compound; space group; case; functional; remark; theoretical electronic band gap [eV]; experiment
brownmillerite barium indate; -; -; PBEsol; -; 0.98; optical gap = 2.94 eV (at an unstated temperature, by diffuse reflectance spectroscopy, on a polycrystal)
Pb3S2Se; No. 164; -; PBEsol; -; 0.17; -
VZrGe2; Cmmm; at 5 GPa; PBE; -; 0.00; -
FeOsLi2N6; No. 148; pressurized to 16 GPa; LDA; -; 0.00; -
AlGa3O6; No. 8; (001) in-plane biaxial strain of -0.5%; HSE06@PBE; -; 4.53; Al0.5Ga1.5O3 (alloy, monoclinic beta, C2/m): band gap = 5.15 eV (film, XPS energy loss onset)
AlBN2; No. 8; -; HSE06; -; 0.00; -
lithium thiogallate; No. 115; -; PBE0@PBE; -; 4.01; LiGaS2 (orthorhombic Pna21): band gap = 4.15 eV (single crystal, optical absorption)
strontium diazenide; No. 139; cell parameters taken from CaN2; PBE; -; 0.00; -
ScYN2; No. 123; -; PBE; doubtful: so small a gap may close between the k-points; 0.03; -
SnMg2SiAs4; No. 82; -; PBE; -; 1.15; -
AlGaInP3; No. 156; -; HSEsol; -; 1.90; -
Pt3Mn; No. 221; cell parameters taken from MnCo3; PBEsol; -; 0.00; -